DFT (r2SCAN) run on Cs1 O6 Se2 Y1 in Pa-3 finished: static dielectric constant = 9
DFT (PBEsol) run on Al1 Cu2 Li1 in Fm-3m finished: logarithmic mean energy of the phonons that couple = 17.8 meV, product of λ and the phonons' mean square energy = 184 meV²
HSE06+D3 run on zabuyelite (lithium carbonate) in C2/c finished: volume = 9 Å³/atom [experiment: volume = 9.88 Å³/atom (diffraction)]
DFT (r2SCAN) run on Ca2 O6 Rb2 Te1 in C2/m finished: density = 4.14 g/cm³, energy above competing phases = 5 meV/atom, cohesive energy = 4.46 eV/atom
r2SCAN+rVV10 run on CaZnSb2 in I4/mmm finished: volume = 25 Å³/atom
DFT (r2SCAN) run on Ba1 Pd1 Si3 in I4mm finished: volume = 20 Å³/atom
the learned potential PET-MAD, at its own relaxed structure and not DFT's run on Ba1 Bi1 in Fm-3m finished: volume in a learned potential, at its own relaxed structure = 46.30 Å³ per atom, formation energy in a learned potential, at its own relaxed structures = -0.846 eV per atom, energy above rivals in a learned potential, at its own relaxed structures = 276 meV per atom
DFT (r2SCAN) run on In2 Li1 P2 in R-3m, gap: own, wavelength: 589, thickness: 500 finished: calculated height of the onset of absorption above the band gap = 0.32 eV, calculated Kane energy of the transition across the least direct gap = 3.07 eV, spread of the onset of absorption between polarisations = 0.51 eV, absorption coefficient at 589 nm = 17.52 per μm, limiting solar efficiency of a film 500 nm thick = 23.1 %
phonons alone in r2SCAN, at 300 K run on As1 La1 N1 Ni1 in P4/nmm finished: mean free path of electrons at 300 K in r2SCAN = 4.8 nm
r2SCAN+rVV10 run on K1 Sb1 Te2 in R-3m (remark: without LO-TO splitting) finished: highest zone-center phonon = 159 cm-1
DFT (r2SCAN) run on Ga1 Ge1 Na1 O4 in I-4 finished: electronic permittivity = 2.75, lowest optical vibration = 129 cm⁻¹, highest vibration at Γ, with the longitudinal shift = 866 cm⁻¹, frequency of Na in step with its own copies = 185 cm⁻¹
r2SCAN+rVV10 run on Br2 F4 Sn1 Tl2 in C2/m finished: density = 6.31 g/cm³, energy above competing phases = 37 meV/atom, cohesive energy = 3.56 eV/atom